Relaxed structures from a DFT study of Cr on Pb's site in PbS (Fm-3m)

They can include metastable forms and reference structures, such as a clean host or a free molecule. Learned potentials proposed many of the starting structures, and made any amorphous part.

A periodic cell (CrPb26S27, charge +4), relaxed in HSE06 with forces of up to 0.11 eV/Å left:
54
Lattice="8.9129 0 -8.9129 0 8.9129 -8.9129 8.9129 8.9129 0" pbc="T T T"
S 11.894 11.883 -14.85
S 14.881 14.856 -14.894
Pb 14.931 17.82 -14.929
Pb 11.859 8.903 -14.791
Pb 14.831 11.886 -14.832
Pb 11.93 14.815 -14.831
Pb 8.914 6.016 -14.747
Pb 8.91 11.796 -14.746
S 8.935 8.906 -14.594
Pb 12.109 17.816 -12.108
S 12.025 8.905 -12.027
Pb 8.94 14.804 -11.959
S 8.9 5.883 -11.875
S 5.994 8.899 -11.915
Pb 8.902 8.907 -11.92
Pb 14.79 8.905 -11.859
S 8.907 11.935 -11.876
Pb 11.953 11.908 -11.947
S 14.854 11.872 -11.89
S 11.867 14.84 -11.878
Pb 14.835 14.812 -11.923
Cr 9.489 17.819 -9.492
S 2.663 8.902 -9.258
S 8.899 1.909 -8.898
Pb 3.059 5.887 -8.932
S 5.903 5.922 -8.934
S 11.875 5.876 -8.91
Pb 14.751 6.017 -8.911
Pb 8.865 6.085 -8.856
Pb 11.916 8.905 -8.9
S 14.59 8.905 -8.935
Pb 8.867 11.728 -8.864
Pb 14.748 11.795 -8.91
Pb 3.046 11.919 -8.935
S 5.901 11.883 -8.928
S 11.875 11.924 -8.904
S 8.899 15.901 -8.905
Pb 5.901 8.904 -8.835
S 8.686 8.906 -8.691
S 5.976 2.954 -5.975
S 11.911 8.911 -5.994
Pb 3.018 2.998 -5.925
S 2.973 5.935 -5.947
Pb 5.924 5.922 -5.917
S 8.925 5.926 -5.906
S 5.931 8.904 -5.934
Pb 8.835 8.903 -5.905
S 8.933 11.885 -5.905
Pb 8.933 11.919 -3.053
S 2.96 2.968 -2.961
Pb 5.923 2.997 -3.017
Pb 3.04 5.904 -3.038
S 5.933 5.926 -2.987
S 9.258 8.906 -2.666

A periodic cell (CrPb26S27, charge +4), relaxed in HSE06:
54
Lattice="8.9129 0 -8.9129 0 8.9129 -8.9129 8.9129 8.9129 0" pbc="T T T"
S 11.879 11.878 -14.874
Pb 11.897 14.83 -14.871
S 14.855 14.862 -14.866
Pb 14.898 17.817 -14.898
Pb 8.919 6.01 -14.805
Pb 11.866 8.904 -14.801
Pb 8.917 11.796 -14.809
Pb 14.837 11.898 -14.841
S 8.903 8.904 -14.69
Pb 8.904 8.906 -11.956
S 12.001 8.904 -12.001
Pb 12.033 17.819 -12.03
S 8.926 5.911 -11.88
S 6.021 8.903 -11.875
Pb 14.803 8.906 -11.865
S 8.928 11.901 -11.875
Pb 11.922 11.898 -11.921
S 14.875 11.874 -11.876
S 11.899 14.842 -11.904
Pb 14.878 14.834 -11.89
Pb 8.948 14.853 -11.886
Cr 9.393 17.817 -9.394
S 2.69 8.905 -9.116
S 8.932 2.137 -8.932
S 5.927 5.946 -8.908
S 11.871 5.91 -8.931
Pb 14.811 6.015 -8.914
Pb 8.88 6.074 -8.872
Pb 5.931 8.907 -8.871
Pb 11.951 8.903 -8.902
S 14.682 8.905 -8.905
Pb 8.875 11.736 -8.875
Pb 14.809 11.798 -8.918
S 5.932 11.865 -8.902
S 11.875 11.898 -8.928
Pb 11.899 14.85 -8.94
S 8.925 15.672 -8.937
S 8.751 8.905 -8.754
S 2.96 5.937 -5.965
S 11.87 8.906 -6.02
Pb 11.892 11.89 -5.96
S 5.948 2.948 -5.946
Pb 5.929 5.913 -5.922
S 8.899 5.946 -5.939
S 5.917 8.905 -5.923
Pb 8.87 8.905 -5.935
S 8.904 11.862 -5.934
Pb 0.032 2.96 -2.982
S 2.988 2.967 -2.989
Pb 5.96 2.979 -2.98
Pb 3.012 5.911 -3.004
S 5.959 5.93 -2.97
S 9.12 8.905 -2.691
Pb 2.978 2.959 -0.032

A periodic cell (CrPb26S27, charge +3, net moment 1 μB), relaxed in HSE06:
54
Lattice="8.9129 0 -8.9129 0 8.9129 -8.9129 8.9129 8.9129 0" pbc="T T T"
Pb 14.918 14.913 -17.818
S 8.915 8.91 -15.294
S 11.892 11.885 -14.85
S 14.875 14.859 -14.893
Pb 5.962 5.949 -11.872
S 8.896 5.959 -11.878
S 5.951 8.909 -11.884
Pb 8.932 8.916 -11.889
S 11.849 8.913 -11.853
Pb 5.958 11.886 -11.876
S 8.905 11.862 -11.855
Pb 11.889 11.879 -11.894
S 14.855 11.872 -11.891
S 11.853 14.859 -11.872
Pb 8.929 14.912 -11.825
S 8.919 2.487 -8.915
Pb 5.993 2.925 -8.91
Pb 2.931 5.99 -8.919
S 5.956 5.959 -8.938
Pb 8.925 6.001 -8.908
S 11.846 5.961 -8.911
S 2.541 8.911 -8.917
Pb 5.942 8.916 -8.901
S 8.916 8.914 -8.917
Pb 11.891 8.913 -8.93
S 15.288 8.915 -8.922
Pb 8.913 11.828 -8.92
S 5.98 11.863 -8.93
S 11.869 11.865 -8.902
S 8.908 15.338 -8.925
Pb 5.951 0.001 -5.951
Pb 8.906 2.916 -6.004
S 5.972 2.966 -5.969
Pb 11.879 5.942 -5.955
S 8.922 5.962 -5.986
Pb 2.931 8.913 -5.989
S 5.978 8.912 -5.987
S 11.876 8.915 -5.955
S 8.93 11.865 -5.964
Pb 11.875 11.879 -5.959
Pb 8.912 14.903 -5.991
Pb 5.945 5.948 -5.937
S 2.969 5.952 -5.948
Pb 8.902 8.913 -5.941
Pb 5.936 11.879 -5.945
Pb 2.97 0.001 -2.968
Pb 2.986 5.949 -2.972
S 5.932 5.939 -2.989
Pb 0.01 2.925 -2.925
S 2.951 2.966 -2.948
Pb 5.989 8.915 -2.931
S 8.913 8.915 -2.547
Pb 2.917 2.915 -0.012
Cr 8.914 8.913 -0.007

A periodic cell (CrPb26S27, charge +4, net moment 2 μB), relaxed in HSE06:
54
Lattice="8.9129 0 -8.9129 0 8.9129 -8.9129 8.9129 8.9129 0" pbc="T T T"
Pb 14.926 14.913 -17.805
S 8.912 8.906 -15.289
Pb 8.913 5.981 -14.892
S 11.876 11.89 -14.867
S 14.86 14.858 -14.873
Pb 5.972 5.957 -11.862
S 8.911 5.953 -11.882
S 5.943 8.908 -11.894
Pb 8.93 8.921 -11.896
S 11.858 8.906 -11.859
Pb 5.947 11.874 -11.887
S 8.913 11.874 -11.855
Pb 11.882 11.874 -11.906
S 14.871 11.888 -11.877
S 11.873 14.859 -11.885
Pb 14.913 8.926 -11.833
Pb 8.941 14.912 -11.818
S 8.918 2.501 -8.917
Pb 2.942 5.983 -8.918
S 5.953 5.953 -8.924
Pb 8.93 5.992 -8.901
S 11.85 5.955 -8.918
S 2.548 8.906 -8.921
Pb 5.934 8.921 -8.901
S 8.916 8.912 -8.918
Pb 11.896 8.916 -8.929
S 15.286 8.913 -8.917
Pb 8.901 11.839 -8.93
Pb 14.89 11.841 -8.914
S 5.98 11.874 -8.922
S 11.876 11.877 -8.913
S 8.913 15.316 -8.921
Pb 5.951 0.007 -5.951
Pb 8.891 2.91 -6.014
S 5.958 2.973 -5.956
S 2.956 5.944 -5.962
S 8.914 5.956 -5.982
Pb 2.919 8.913 -6
S 5.971 8.905 -5.978
Pb 5.924 11.874 -5.954
S 8.919 11.877 -5.957
Pb 11.863 11.866 -5.968
Pb 5.949 5.946 -5.928
Pb 11.883 5.948 -5.949
Pb 8.902 8.916 -5.931
S 11.886 8.906 -5.943
Pb 2.971 0.007 -2.969
S 2.965 2.973 -2.962
Pb 2.996 5.947 -2.967
S 5.952 5.942 -2.971
Pb 8.919 11.842 -2.942
S 8.919 8.912 -2.553
Pb 2.907 2.909 -0.028
Cr 8.915 8.912 -0.005

A periodic cell (CrPb26S27, charge +1, net moment 3 μB), relaxed in DD-RSH-CAM:
54
Lattice="8.9129 0 -8.9129 0 8.9129 -8.9129 8.9129 8.9129 0" pbc="T T T"
S 8.925 8.912 -15.28
Pb 5.969 8.914 -14.879
S 11.891 11.873 -14.856
Pb 11.894 14.852 -14.852
S 14.883 14.873 -14.9
Pb 5.951 5.94 -11.882
S 8.892 5.972 -11.87
Pb 2.956 8.914 -11.865
S 5.941 8.908 -11.888
Pb 8.92 8.915 -11.909
S 8.899 11.847 -11.856
Pb 11.885 11.89 -11.888
S 14.852 11.862 -11.893
S 11.845 14.873 -11.864
Pb 8.913 2.941 -11.837
S 11.834 8.912 -11.847
Pb 8.919 14.891 -11.827
S 8.916 2.491 -8.917
Pb 5.995 2.94 -8.919
Pb 11.834 2.936 -8.914
S 5.963 5.972 -8.94
Pb 8.924 5.986 -8.909
S 11.845 5.977 -8.909
S 2.553 8.913 -8.91
Pb 5.923 8.915 -8.915
S 8.916 8.914 -8.918
Pb 11.916 8.914 -8.916
S 15.272 8.912 -8.929
S 5.977 11.847 -8.933
Pb 8.916 11.846 -8.916
S 11.859 11.852 -8.902
Pb 6.005 14.891 -8.914
Pb 11.844 14.888 -8.909
S 8.909 15.334 -8.924
Pb 8.919 2.936 -5.999
S 5.978 2.952 -5.98
Pb 0.012 5.975 -5.988
S 2.971 5.962 -5.952
S 8.925 5.977 -5.989
Pb 2.955 8.914 -5.965
S 5.99 8.912 -5.995
S 11.882 8.917 -5.955
S 8.931 11.851 -5.974
Pb 2.976 2.975 -5.945
Pb 5.952 5.937 -5.941
Pb 8.917 8.914 -5.917
Pb 5.946 11.89 -5.947
Pb 5.944 2.975 -2.975
Pb 2.979 5.937 -2.967
S 5.931 5.953 -2.988
Pb 5.966 8.915 -2.954
S 2.94 2.952 -2.942
S 8.9 8.913 -2.563
Cr 8.914 8.913 -0.006

A periodic cell (CrPb26S27, net moment 4 μB), relaxed in DD-RSH-CAM:
54
Lattice="8.9129 0 -8.9129 0 8.9129 -8.9129 8.9129 8.9129 0" pbc="T T T"
S 8.925 8.912 -15.218
Pb 5.983 8.914 -14.891
S 11.885 11.875 -14.864
S 14.861 14.865 -14.875
Pb 5.953 5.942 -11.878
Pb 11.886 5.944 -11.876
S 8.902 5.953 -11.9
S 5.947 8.912 -11.882
Pb 8.922 8.912 -11.879
S 11.843 8.912 -11.86
Pb 5.951 11.887 -11.881
S 8.906 11.873 -11.892
Pb 11.883 11.884 -11.88
S 14.855 11.873 -11.888
S 11.869 14.864 -11.886
Pb 8.921 2.966 -11.841
Pb 2.943 8.914 -11.85
Pb 8.922 14.863 -11.84
S 8.915 2.949 -8.919
Pb 5.996 2.964 -8.912
Pb 11.842 2.961 -8.916
Pb 8.92 5.862 -8.914
S 5.935 5.956 -8.929
S 11.876 5.95 -8.919
S 2.59 8.911 -8.912
Pb 5.975 8.912 -8.911
S 8.916 8.914 -8.918
Pb 11.863 8.914 -8.918
S 15.236 8.916 -8.929
S 5.945 11.873 -8.925
S 11.887 11.869 -8.914
Pb 8.92 11.967 -8.913
Pb 5.998 14.866 -8.911
S 8.908 14.875 -8.924
Pb 11.844 14.866 -8.914
S 5.952 2.96 -5.958
Pb 8.917 2.963 -5.988
S 2.967 5.951 -5.955
S 8.915 5.951 -5.953
Pb 2.937 8.913 -5.986
S 5.979 8.913 -5.984
S 11.874 8.914 -5.962
Pb 5.953 11.885 -5.95
Pb 8.92 14.864 -5.986
Pb 2.974 2.973 -5.947
Pb 5.957 5.944 -5.947
Pb 11.888 5.941 -5.947
Pb 8.916 8.914 -5.949
S 8.92 11.872 -5.944
S 2.96 2.959 -2.969
S 5.936 5.95 -2.981
Pb 5.988 8.914 -2.929
S 8.902 8.914 -2.623
Cr 8.914 8.913 -0.006

A periodic cell (CrPb26S27, charge +4), relaxed in DD-RSH-CAM:
54
Lattice="8.9129 0 -8.9129 0 8.9129 -8.9129 8.9129 8.9129 0" pbc="T T T"
S 11.902 11.884 -14.865
Pb 11.896 14.796 -14.864
S 14.837 14.895 -14.852
Pb 8.922 6 -14.809
Pb 11.862 8.944 -14.822
Pb 8.914 11.791 -14.785
Pb 14.84 11.886 -14.84
S 8.902 8.889 -14.672
S 12.02 8.866 -12.022
S 8.932 5.936 -11.875
S 6.007 8.867 -11.888
Pb 8.903 8.917 -11.936
Pb 14.825 8.946 -11.857
S 8.911 11.915 -11.879
Pb 11.926 11.885 -11.929
S 14.858 11.887 -11.897
Pb 8.94 14.841 -11.894
Pb 14.868 14.807 -11.89
S 11.903 14.877 -11.903
Cr 9.412 17.8 -9.419
S 2.697 8.873 -9.147
S 8.906 2.001 -8.917
S 11.873 5.922 -8.934
S 5.917 5.974 -8.905
Pb 14.81 6.002 -8.911
Pb 8.876 6.093 -8.87
Pb 5.932 8.929 -8.865
Pb 11.933 8.909 -8.896
S 14.666 8.888 -8.902
Pb 8.883 11.739 -8.887
Pb 14.79 11.792 -8.914
Pb 3.003 11.862 -8.942
S 5.922 11.891 -8.928
S 11.874 11.899 -8.917
Pb 11.901 14.836 -8.937
S 8.923 15.713 -8.923
S 8.742 8.903 -8.745
Pb 5.994 0.033 -5.991
S 5.975 2.964 -5.97
S 2.955 5.962 -5.958
S 11.885 8.863 -6.009
Pb 11.893 11.881 -5.959
Pb 5.934 5.889 -5.926
S 8.895 5.984 -5.924
S 5.905 8.858 -5.907
Pb 8.87 8.921 -5.935
S 8.931 11.899 -5.929
Pb 3.114 0.037 -3.109
S 2.967 2.975 -2.973
Pb 5.962 2.98 -2.98
Pb 3.01 5.88 -3.005
S 5.955 5.966 -2.966
Pb 8.95 11.864 -3.009
S 9.145 8.878 -2.701

A periodic cell (CrPb26S27, charge +4, net moment 2 μB), relaxed in DD-RSH-CAM:
54
Lattice="8.9129 0 -8.9129 0 8.9129 -8.9129 8.9129 8.9129 0" pbc="T T T"
S 8.908 8.907 -15.243
S 11.882 11.887 -14.872
S 14.865 14.834 -14.867
Pb 14.863 17.811 -14.865
Pb 8.94 8.901 -11.957
S 8.924 5.944 -11.875
Pb 5.967 5.957 -11.878
S 5.963 8.914 -11.886
S 11.86 8.914 -11.861
Pb 5.953 11.859 -11.892
S 8.92 11.865 -11.868
Pb 11.89 11.862 -11.897
S 14.874 11.887 -11.888
S 11.893 14.837 -11.893
Pb 11.864 17.81 -11.864
Pb 8.931 14.903 -11.831
S 8.909 2.511 -8.917
S 5.971 5.944 -8.923
S 11.864 5.943 -8.923
Pb 2.938 5.985 -8.917
Pb 8.939 5.994 -8.922
S 2.524 8.908 -8.921
Pb 5.982 8.903 -8.919
S 8.922 8.906 -8.923
Pb 11.958 8.897 -8.94
S 15.241 8.91 -8.912
Pb 8.924 11.806 -8.936
Pb 14.898 11.836 -8.917
S 5.978 11.858 -8.927
S 11.873 11.864 -8.922
Pb 6.007 14.9 -8.903
S 8.911 15.312 -8.908
Cr 8.915 17.821 -8.917
Pb 8.906 2.915 -6.003
S 5.949 2.97 -5.953
S 2.967 5.917 -5.962
S 8.92 5.949 -5.98
Pb 2.939 8.893 -5.998
S 5.989 8.911 -5.992
Pb 8.919 8.9 -5.982
S 11.882 8.912 -5.963
Pb 5.944 11.862 -5.958
S 8.92 11.864 -5.971
Pb 11.879 11.857 -5.965
Pb 8.917 14.887 -5.986
Pb 5.953 5.951 -5.943
Pb 11.894 5.954 -5.949
S 2.98 2.97 -2.981
S 5.961 5.918 -2.973
Pb 2.992 5.952 -2.975
Pb 5.997 8.901 -2.941
Pb 8.918 11.826 -2.936
S 8.918 8.913 -2.527
Pb 2.921 2.906 -0.014

A periodic cell (CrPb26S27, charge +3, net moment 1 μB), relaxed in DD-RSH-CAM:
54
Lattice="8.9129 0 -8.9129 0 8.9129 -8.9129 8.9129 8.9129 0" pbc="T T T"
S 8.917 8.911 -15.283
S 11.893 11.888 -14.85
S 14.872 14.856 -14.889
Pb 5.96 5.953 -11.873
S 8.898 5.959 -11.877
S 5.952 8.91 -11.882
Pb 8.931 8.916 -11.895
Pb 5.957 11.882 -11.876
S 8.906 11.863 -11.856
Pb 11.888 11.875 -11.892
S 14.855 11.876 -11.892
S 11.857 14.856 -11.875
S 11.846 8.913 -11.85
Pb 8.925 14.908 -11.828
S 8.919 2.497 -8.915
Pb 5.993 2.927 -8.911
Pb 2.93 5.988 -8.918
S 5.957 5.959 -8.936
Pb 8.924 5.996 -8.909
S 11.848 5.961 -8.912
S 2.551 8.911 -8.916
Pb 5.937 8.916 -8.902
S 8.916 8.914 -8.917
Pb 11.896 8.912 -8.929
S 15.277 8.914 -8.923
Pb 8.913 11.832 -8.92
S 5.978 11.863 -8.929
S 11.869 11.865 -8.904
Pb 6.003 14.908 -8.908
S 8.908 15.328 -8.925
Pb 5.951 0.001 -5.95
Pb 8.909 2.92 -6.002
S 5.969 2.969 -5.966
Pb 11.879 5.945 -5.955
S 8.921 5.962 -5.984
Pb 2.936 8.914 -5.984
S 5.982 8.912 -5.99
S 11.875 8.915 -5.956
S 8.929 11.865 -5.964
Pb 11.876 11.875 -5.958
Pb 8.913 14.901 -5.991
S 2.97 5.949 -5.947
Pb 5.947 5.952 -5.939
Pb 8.902 8.912 -5.936
Pb 5.938 11.876 -5.947
Pb 2.97 0.001 -2.969
S 2.955 2.969 -2.951
S 5.932 5.936 -2.989
Pb 2.983 5.952 -2.97
Pb 0.009 2.927 -2.925
Pb 5.984 8.914 -2.937
S 8.911 8.914 -2.557
Pb 2.919 2.919 -0.01
Cr 8.914 8.913 -0.006

A periodic cell (CrPb26S27, charge +4, net moment 2 μB), relaxed in DD-RSH-CAM:
54
Lattice="8.9129 0 -8.9129 0 8.9129 -8.9129 8.9129 8.9129 0" pbc="T T T"
Pb 14.924 14.91 -17.808
S 8.913 8.909 -15.277
S 11.877 11.89 -14.866
S 14.862 14.854 -14.874
S 8.91 5.949 -11.881
Pb 5.968 5.961 -11.866
S 5.942 8.912 -11.894
Pb 8.927 8.918 -11.901
S 11.855 8.912 -11.858
Pb 5.945 11.874 -11.888
S 8.913 11.874 -11.858
Pb 11.882 11.878 -11.904
S 14.871 11.888 -11.878
S 11.873 14.855 -11.883
Pb 8.939 14.91 -11.821
S 8.917 2.514 -8.918
S 5.953 5.95 -8.924
Pb 2.941 5.983 -8.918
Pb 8.928 5.99 -8.902
S 11.853 5.952 -8.916
S 2.559 8.909 -8.92
Pb 5.929 8.918 -8.905
S 8.916 8.913 -8.918
Pb 11.9 8.913 -8.927
S 15.274 8.915 -8.918
Pb 8.902 11.841 -8.929
Pb 14.892 11.844 -8.914
S 5.976 11.874 -8.922
S 11.876 11.877 -8.913
S 8.913 15.308 -8.921
Pb 5.95 0.002 -5.95
Pb 8.893 2.916 -6.013
S 5.956 2.973 -5.954
S 2.958 5.938 -5.96
Pb 0.002 5.982 -5.98
S 8.915 5.952 -5.979
Pb 2.923 8.908 -5.996
S 5.973 8.911 -5.98
Pb 5.925 11.876 -5.954
S 8.919 11.877 -5.957
Pb 11.866 11.867 -5.966
Pb 5.949 5.948 -5.929
Pb 11.886 5.953 -5.946
Pb 8.904 8.913 -5.927
S 11.887 8.911 -5.943
Pb 2.971 0.002 -2.97
S 2.967 2.973 -2.963
Pb 2.994 5.949 -2.968
S 5.951 5.936 -2.972
Pb 5.996 8.92 -2.925
Pb 8.919 11.845 -2.94
S 8.917 8.914 -2.564
Pb 2.909 2.914 -0.027
Cr 8.915 8.912 -0.005

A periodic cell (CrPb26S27, net moment 4 μB), relaxed in HSE06:
54
Lattice="8.9129 0 -8.9129 0 8.9129 -8.9129 8.9129 8.9129 0" pbc="T T T"
Pb 8.913 5.99 -14.874
Pb 5.985 8.916 -14.866
S 8.916 8.917 -14.86
Pb 11.864 8.922 -14.869
Pb 8.916 11.849 -14.877
S 11.879 11.884 -14.859
S 14.856 14.858 -14.865
Pb 8.901 8.919 -11.963
Pb 5.945 5.951 -11.876
Pb 11.882 5.955 -11.874
S 5.913 8.906 -11.869
S 11.862 8.912 -11.88
Pb 14.872 8.919 -11.868
S 8.898 11.877 -11.853
Pb 11.873 11.881 -11.88
S 14.845 11.869 -11.881
S 11.859 14.862 -11.878
S 8.897 5.934 -11.849
S 8.905 2.532 -8.914
Pb 6.003 2.94 -8.914
Pb 11.8 2.924 -8.909
S 5.96 5.961 -8.917
Pb 8.916 6.012 -8.912
S 11.833 5.985 -8.912
S 2.589 8.917 -8.912
Pb 5.957 8.92 -8.918
S 8.909 8.918 -8.913
Pb 11.866 8.918 -8.906
S 15.222 8.91 -8.914
Cr 17.82 8.915 -8.912
S 5.974 11.837 -8.915
Pb 8.909 11.83 -8.911
S 11.848 11.861 -8.912
Pb 6.024 14.913 -8.91
Pb 11.822 14.898 -8.911
S 8.906 15.296 -8.913
S 5.949 2.96 -5.951
S 8.911 5.946 -5.977
S 11.895 8.915 -5.959
S 8.91 11.888 -5.979
Pb 11.885 5.947 -5.944
S 2.961 5.954 -5.949
Pb 5.952 5.958 -5.944
S 5.946 8.912 -5.948
Pb 8.922 8.918 -5.86
Pb 5.941 11.886 -5.947
Pb 11.878 11.885 -5.946
S 2.951 2.964 -2.962
Pb 5.942 2.977 -2.963
S 5.929 5.94 -2.968
S 8.893 8.908 -2.967
Pb 11.838 8.919 -2.955
Pb 8.912 5.988 -2.946
Pb 8.908 11.847 -2.946

A periodic cell (CrPb26S27, atomic moments summing to 3.4 μB), relaxed in r2SCAN+rVV10:
54
Lattice="8.9129 0 -8.9129 0 8.9129 -8.9129 8.9129 8.9129 0" pbc="T T T"
Pb 8.915 5.984 -14.882
Pb 5.98 8.917 -14.869
S 8.919 8.919 -14.893
Pb 11.868 8.92 -14.868
Pb 8.914 11.854 -14.883
S 11.881 11.883 -14.86
S 14.858 14.861 -14.867
Pb 8.898 8.917 -11.972
Pb 5.945 5.949 -11.88
S 8.896 5.941 -11.854
Pb 11.877 5.954 -11.876
S 5.919 8.905 -11.871
S 11.858 8.915 -11.878
Pb 14.867 8.918 -11.868
S 8.9 11.87 -11.857
Pb 11.871 11.883 -11.881
S 14.845 11.869 -11.881
Pb 17.818 11.852 -11.852
S 11.862 14.864 -11.877
Cr 8.907 0.003 -8.912
S 8.906 2.53 -8.911
Pb 5.998 2.946 -8.915
Pb 11.811 2.937 -8.909
S 5.954 5.962 -8.916
Pb 8.915 5.998 -8.911
S 11.848 5.978 -8.911
S 2.586 8.916 -8.908
Pb 5.939 8.919 -8.916
S 8.908 8.917 -8.914
Pb 11.884 8.916 -8.907
S 15.225 8.91 -8.916
S 5.961 11.846 -8.916
Pb 8.908 11.842 -8.912
S 11.855 11.862 -8.912
Pb 6.012 14.898 -8.912
Pb 11.825 14.89 -8.91
S 8.907 15.3 -8.915
S 5.949 2.959 -5.952
S 8.91 5.953 -5.971
S 11.889 8.919 -5.956
S 8.913 11.882 -5.974
Pb 11.881 5.949 -5.942
S 2.963 5.956 -5.947
Pb 5.952 5.954 -5.944
S 5.952 8.911 -5.949
Pb 8.923 8.918 -5.854
Pb 5.945 11.884 -5.946
Pb 11.877 11.886 -5.943
S 2.952 2.963 -2.96
Pb 5.943 2.975 -2.967
S 5.929 5.942 -2.968
Pb 11.841 8.917 -2.952
Pb 8.911 5.981 -2.94
S 8.892 8.908 -2.935
